Calculated properties

Formula	Space group	Case	measured	Method	Remark	Result
Zr2TaVGe2	Immm, #71	-	-	MACE-MPA-0 (machine-learned potential)	-	bulk modulus K 142 GPa
CaAlBr6	Fm-3m	-	-	PET-MAD-S 1.6 (machine-learned potential)	-	volume per atom 38.4 Å³ per atom
La2VNiO6	R-3, #148	(0001) plane strained biaxially by -1%	-	r2SCAN meta-GGA	not the ground state	maximum site-projected spin moment 1.616 μ_B; strain energy per atom 2.771 meV atom⁻¹; average in-plane normal stress (+ tensile, − compressive) -3.500 GPa
Hf3RhCo4Ir4	P2/m, #10	-	-	DFT (PBEsol)	-	volume per atom 13.9 Å³ per atom
C10H10Cl2ZnN6O2	P-1, #2	in the unit cell of C10H10Cl2HgN6O2	-	GW (G₀W₀@PBE)	-	computed Eg^dir 5.290 eV
KLaFeCl6	P312	on the lattice of KYFeCl6	-	DFT (PBEsol)	-	density of states N(E) averaged over approximately EF ± 0.2 eV 0.915 states/eV per atom; electron spin polarization in an energy window around EF -100 %; maximum site-projected spin moment 3.465 μ_B
AgIrS2	P-3m1, #164	-	-	DFT-LDA	doubtful: it relaxed to a cell whose proportions differ from the given one's by over 8%; without LO-TO splitting	highest optical phonon frequency at Γ 326 cm⁻¹
Pb3Fe2O4Cl2	I4/mmm, #139	-	-	PET-OMat-S (machine-learned potential)	-	volume per atom 17.9 Å³ per atom
MoMnFeZn	F-43m, #216	-	-	DFT (PBEsol)	-	density of states N(E) averaged over approximately EF ± 0.2 eV 0.943 states/eV per atom; Fermi velocity averaged over the Fermi surface 1.835 10⁵ m/s; electron spin polarization in an energy window around EF -77.80 %; maximum site-projected spin moment 0.721 μ_B; MAE (positive for easy axis) 0.000 meV atom⁻¹; Ku 0.000 MJ/m³
Nb10Pb7	P-31m, #162	(0001) plane strained biaxially by -0.8%	-	PET-MAD-S 1.6 (machine-learned potential)	-	volume per atom 21.1 Å³ per atom
BaZrTi2O7	C2, #5	-	-	AM05	doubtful: it includes the strain energy of another functional's geometry	formation energy from the elements -3.23 eV/atom
MgIrSn2	Cmcm	-3% uniaxial strain along [001]	-	DFT (PBEsol)	-	density of states N(E) averaged over approximately EF ± 0.2 eV 0.298 states/eV per atom; strain energy per atom 6.946 meV atom⁻¹; stress along the uniaxial loading direction (positive for tension) -3.604 GPa
Y3AgPd2Si2Ge	Amm2, #38	+3% strain applied along the [100] axis	-	OFR2	-	density of states N(E) averaged over approximately EF ± 0.2 eV 0.566 states/eV per atom
Zr4InBi	Cmmm	+1% biaxial strain in the (100) plane	-	r2SCAN meta-GGA	-	computed Eg 0.00 eV
ZrCo2Ga	Fm-3m, #225	in the unit cell of ZrPd2Ga	-	DFT (PBEsol)	-	mean nearest-neighbour distance 2.757 angstrom; mean distance between the cobalt site and the 8 closest atoms 2.757 angstrom
Hg3S2Se	R3m, #160	in the unit cell of Cd3S2Se	-	DFT (PBEsol)	-	bulk modulus K 64 GPa
TiPt7	I4/mmm	-	-	DFT (PBEsol)	-	density of states N(E) averaged over approximately EF ± 0.2 eV 0.928 states/eV per atom
BaBiPO6	P312, #149	-	-	HSE06 hybrid DFT	-	volume per atom 14.5 Å³ per atom
CoCu6	R-3m, #166	-	-	EAM (force field)	-	lowest optical-branch frequency at the BZ center (negative for an imaginary mode) 46.67 cm⁻¹
VNi5	C2/m, #12	-	-	PET-OMat-S (machine-learned potential)	-	formation energy from the elements -0.17 eV/atom
NiTeO	P4/nmm, #129	-	-	DFT (PBEsol)	-	a 3.743 angstrom; mass density 6.408 g/cm³; mean nearest-neighbour distance 2.123 angstrom
Ca2ZnSn	Fm-3m, #225	-	-	DFT (PBEsol)	-	volume per atom 25.6 Å³ per atom
Bi4P3Se	Pm, #6	-	-	HSE06 hybrid DFT	doubtful: it relaxed to a cell whose proportions differ from the given one's by over 8%	bulk modulus K 44 GPa
Cu2ZnSiSe2Te2	C2, #5	-	-	DFT (PBEsol)	-	electron effective mass 0.06 m_0
D022 niobium trialuminide	-	(110) plane strained biaxially by +2%	-	HSE06 hybrid DFT	-	density of states N(E) averaged over approximately EF ± 0.2 eV 0.122 states/eV per atom; strain energy per atom 13.13 meV atom⁻¹; average in-plane normal stress (+ tensile, − compressive) 6.404 GPa
MnFe3PdNi5	Pmm2, #25	-	-	MACE-MPA-0 (machine-learned potential)	-	formation energy from the elements -0.03 eV/atom
B2 AgSc	Pm-3m, #221	-	volume 19.86 Å³/atom (diffraction)	r2SCAN meta-GGA	-	volume per atom 20.0 Å³ per atom
Na3NbSe2Te2	Fmm2, #42	-	-	PBEsol+DMFT	-	largest local d moment surviving at long times in the paramagnet 0.032 μ_B; largest equal-time local magnetic moment of any d shell 1.684 μ_B
ScCrO4	I4_1/amd, #141	spin-unpolarized	-	SCAN	doubtful: it includes the strain energy of another functional's geometry	ΔE vs. ferromagnetic start 463.2 meV per Cr atom
Ir5CoAl4	P4/mmm, #123	(001) plane strained biaxially by -1%	-	DFT (PBEsol)	-	volume per atom 13.1 Å³ per atom
AgSb2F12	P-1	-	volume 14.65 Å³/atom (diffraction)	HSE06+D3(BJ)	-	volume per atom 14.7 Å³ per atom
Zr3TiS8	R-3m, #166	pressure: 1 GPa	-	rev-vdW-DF2	doubtful: the gap is so narrow that the bands may be inverted	harmonic average of the effective mass of holes over crystal directions 0.646 m_0